DFT results

RPBE run on B19 MoPt finished: a-axis lattice constant = 4.5207 Å, lattice constant b = 2.7635 Å, cell parameter along the c axis = 4.9937 Å [lab value: a = 4.475, b = 2.729, c = 4.914 Å (on the paper's own axes)]
LDA run on AlN with 16.7% cation-site La doping in the layered-hexagonal (h-BN-type) phase, layers held planar, stress-free, one quasi-random Al40La8N48 cell (remark: not checked against measurements) finished: unit-cell parameter a = 3.437 Å, cell parameter c = 4.400 Å
r²SCAN run on Pca21-phase Hf₀.₅Zr₀.₅O₂ doped with 12.5% La and 6.25% Ti (cation-site basis) and containing 3.12% compensating O vacancies (O-site basis), stress-free, one quasi-random Hf13Zr13La4Ti2O62 cell (remark: not checked against measurements) finished: unit-cell parameter a = 5.295 Å, b = 5.140 Å, cell parameter c = 5.161 Å
LDA run on GaN with 16.7% cation-site Sc doping in the layered-hexagonal (h-BN-type) phase, layers held planar, clamped to the wurtzite phase's (0001) plane at +2% biaxial strain, one quasi-random Ga40Sc8N48 cell (remark: not checked against measurements) finished: unit-cell parameter a = 3.272 Å, cell parameter c = 4.723 Å
LDA run on Ruddlesden-Popper-type Sr₂TiO₄, (001) film at -2% biaxial strain, space group I4/mmm, the ideal Ruddlesden-Popper cell's axes a ≤ b (remark: not checked against measurements) finished: cell parameter a = 3.758 Å, lattice constant b = 3.758 Å, unit-cell edge length c = 12.544 Å, volume per formula unit = 88.56 Å3, average inter-octahedral bond angle at the shared anions = 180.0 °
PBEsol run on perovskite SrHfO3 with 1 Al for Hf and 1 interstitial H in 8 formula units, lowest arrangement found, stress-free, space group P1, pseudocubic axes a ≤ b ≤ c (remark: not checked against measurements) finished: cell parameter a = 4.013 Å, lattice constant b = 4.039 Å, unit-cell edge length c = 4.078 Å, volume per formula unit = 66.09 Å3, average inter-octahedral bond angle at the shared anions = 159.8 °, largest cell-angle deviation Δθ_max from 90° = 0.1 °
r2SCAN+rVV10 run on t-Pb₀.₅₀₀Sr₀.₅₀₀TiO₃, 180° domain wall, (100) wall plane, one random arrangement of 180 sites finished: single-domain lattice constant a = 3.900 Å, unit-cell edge c of a single domain = 3.982 Å
r2SCAN+rVV10 run on wurtzite-type Al₀.₆₇Sc₀.₃₃N containing Ti at 6.25% of cation sites and charge-balancing cation vacancies at 2.08% of cation sites, stress-free, one quasi-random Al28Sc16Ti3N48 cell (remark: not checked against measurements) finished: unit-cell parameter a = 3.316 Å, cell parameter c = 4.831 Å
r²SCAN run on layered hexagonal (held flat) GaN with Y on 33.3% of the cation sites, clamped to the wurtzite phase's (0001) plane at -3% biaxial strain, one quasi-random Ga32Y16N48 cell (remark: not checked against measurements) finished: unit-cell parameter a = 3.303 Å, cell parameter c = 5.955 Å
r²SCAN run on Mg2Ga (space group P-62c) finished: a-axis lattice constant = 7.715 Å, cell parameter along the c axis = 6.875 Å [lab value: a = 7.794, c = 6.893 Å (hexagonal)]
LDA run on layered hexagonal (held flat) ZnO with Cd on 50% of the cation sites, stress-free, one quasi-random Zn24Cd24O48 cell (remark: not checked against measurements) finished: unit-cell parameter a = 3.576 Å, cell parameter c = 4.581 Å
r2SCAN+rVV10 run on TiO₂ (rutile phase, 8-f.u. supercell, 1 Ti replaced with Sn), (110) film at -2% biaxial strain, space group C2/m, the ideal rutile cell's axes a ≤ b (remark: not checked against measurements) finished: cell parameter a = 4.595 Å, lattice constant b = 4.595 Å, unit-cell edge length c = 2.923 Å, volume per formula unit = 30.84 Å3, largest cell-angle deviation Δθ_max from 90° = 1.8 °
r²SCAN run on polar o-HfO₂ co-doped on the cation sublattice with Al (6.25%) and Nb (6.25%), (001) film at -2% biaxial strain, one quasi-random Hf28Al2Nb2O64 cell (remark: not checked against measurements) finished: unit-cell parameter a = 5.152 Å, b = 4.891 Å, cell parameter c = 5.100 Å
r2SCAN+rVV10 run on wurtzite AlN alloyed with Y at 33.3% of the cation sites, stress-free, one quasi-random Al32Y16N48 cell (remark: not checked against measurements) finished: unit-cell parameter a = 3.346 Å, cell parameter c = 5.169 Å
r2SCAN+rVV10 run on polar orthorhombic (Pca21) Hf0.5Zr0.5O2 with Y on 12.5% of the cation sites, Ti on 6.25% of the cation sites and compensating vacancies on 3.12% of the O sites, stress-free, one quasi-random Hf13Zr13Y4Ti2O62 cell (remark: not checked against measurements) finished: unit-cell parameter a = 5.211 Å, b = 5.088 Å, cell parameter c = 5.096 Å
LDA run on wurtzite-type Al₀.₇₅Sc₀.₂₅N containing Ti at 12.5% of cation sites and charge-balancing cation vacancies at 4.17% of cation sites, stress-free, one quasi-random Al28Sc12Ti6N48 cell (remark: not checked against measurements) finished: unit-cell parameter a = 3.313 Å, cell parameter c = 4.563 Å
r2SCAN+rVV10 run on rocksalt-structured SrO/BaO superlattice with (110) interfaces, 2 and 2 cation planes in turn, stress-free, space group Pmmn, pseudocubic axes a ≤ b (remark: not checked against measurements) finished: cell parameter a = 5.334 Å, lattice constant b = 5.334 Å, unit-cell edge length c = 5.338 Å, volume per formula unit = 37.96 Å3, largest cell-angle deviation Δθ_max from 90° = 0.7 °
r2SCAN+rVV10 run on 180° DW on (101̄0) in wurtzite-type Al₀.₆₆₇Ga₀.₃₃₃N, the zigzag inversion boundary IDB*, one random arrangement of 216 sites finished: single-domain lattice constant a = 3.126 Å, unit-cell edge c of a single domain = 5.048 Å
HSE06 run on polar orthorhombic ZrO₂ (space group 29) with cation-site Zn at 3.12% and compensating O vacancies on 1.56% of the O sublattice, stress-free, one quasi-random Zr31ZnO63 cell (remark: not checked against measurements) finished: unit-cell parameter a = 5.263 Å, b = 5.056 Å, cell parameter c = 5.094 Å
HSE06 run on polar orthorhombic ZrO₂ (space group 29) with cation-site Bi at 18.8% and compensating O vacancies on 4.69% of the O sublattice, stress-free, one quasi-random Zr26Bi6O61 cell (remark: not checked against measurements; a more distorted form of the stress-free polar phase is lower) finished: unit-cell parameter a = 5.373 Å, b = 5.141 Å, cell parameter c = 5.163 Å
r2SCAN+rVV10 run on polar orthorhombic ZrO₂ (space group 29) with cation-site Ba at 6.25% and compensating O vacancies on 3.12% of the O sublattice, (111) film at -2% biaxial strain, one quasi-random Zr30Ba2O62 cell (remark: not checked against measurements) finished: unit-cell parameter a = 5.277 Å, b = 5.016 Å, cell parameter c = 5.106 Å
PBEsol run on layered hexagonal (held flat) Al0.67Sc0.33N with B on 4.17% of the cation sites, stress-free, one quasi-random Al30Sc16B2N48 cell (remark: not checked against measurements) finished: unit-cell parameter a = 3.406 Å, cell parameter c = 4.321 Å
PBEsol run on wurtzite AlN with Ga on 8.33% of the cation sites and Gd on 8.33% of the cation sites, stress-free, one quasi-random Al40Ga4Gd4N48 cell (remark: not checked against measurements) finished: unit-cell parameter a = 3.177 Å, cell parameter c = 5.071 Å
r2SCAN+rVV10 run on wurtzite-structure AlN containing 16.7 at.% indium and 16.7 at.% yttrium relative to total cations, stress-free, one quasi-random Al32In8Y8N48 cell (remark: not checked against measurements) finished: unit-cell parameter a = 3.290 Å, cell parameter c = 5.207 Å
HSE06 run on wurtzite Zn0.67Mg0.33O with S on 4.17% of the anion sites, stress-free, one quasi-random Zn32Mg16O46S2 cell (remark: not checked against measurements) finished: unit-cell parameter a = 3.279 Å, cell parameter c = 5.221 Å
LDA run on polar orthorhombic Hf₀.₅Zr₀.₅O₂ (space group 29) with cation-site Fe at 6.25% and compensating O vacancies on 1.56% of the O sublattice, stress-free, one quasi-random Hf15Zr15Fe2O63 cell (remark: not checked against measurements) finished: unit-cell parameter a = 5.185 Å, b = 4.987 Å, cell parameter c = 5.017 Å
LDA run on Ga-doped zinc-blende AlN (66.7% of cations replaced), stress-free, one quasi-random Ga32Al16N48 cell finished: unit-cell parameter a = 4.418 Å
r2SCAN+rVV10 run on wurtzite AlN with Ca on 8.33% of the cation sites and Hf on 8.33% of the cation sites, (0001) film at +2% biaxial strain, one quasi-random Al40Ca4Hf4N48 cell (remark: not checked against measurements) finished: unit-cell parameter a = 3.267 Å, cell parameter c = 4.958 Å
r2SCAN+rVV10 run on Hf-doped SrTiO₃ perovskite (1 Hf replacing Ti per 4 f.u.), (001) film clamped to the lattice of SrVO3, space group P4, pseudocubic axes a ≤ b (remark: not checked against measurements; for one orientation of the dopants) finished: cell parameter a = 3.818 Å, lattice constant b = 3.818 Å, unit-cell edge length c = 4.081 Å, volume per formula unit = 59.49 Å3, average inter-octahedral bond angle at the shared anions = 166.4 °
r2SCAN+rVV10 run on perovskite SrTiO₃ with 1 Al_Ti and 1 Nb_Ti substitutions in 8 formula units, lowest arrangement found, stress-free, space group Pm, pseudocubic axes a ≤ b ≤ c (remark: not checked against measurements) finished: cell parameter a = 3.889 Å, lattice constant b = 3.889 Å, unit-cell edge length c = 3.906 Å, volume per formula unit = 59.08 Å3, average inter-octahedral bond angle at the shared anions = 173.0 °
RPBE run on InP (space group F4̄3m), under a constant hydrostatic pressure of 4 GPa finished: a-axis lattice constant = 5.891 Å [lab value: InP (F-43m) at ambient pressure: a = 5.87 Å (300 K)]
PBEsol run on anatase TiO₂ co-doped with 1 Al on Ti and 1 Cl on O sites per 8 formula units, lowest arrangement found, stress-free, space group P1, the ideal anatase cell's axes a ≤ b (remark: not checked against measurements) finished: cell parameter a = 3.742 Å, lattice constant b = 3.905 Å, unit-cell edge length c = 9.484 Å, volume per formula unit = 34.65 Å3, largest cell-angle deviation Δθ_max from 90° = 0.3 °